Task: estimate the r2SCAN+rVV10 result for rubidium oxide (P4_2/mnm, tetragonal).
Answer: average volume per atom 29 Å^3/atom
Experimentally, Rb2O (Fm-3m) has a volume of 25.52 Å³/atom (diffraction).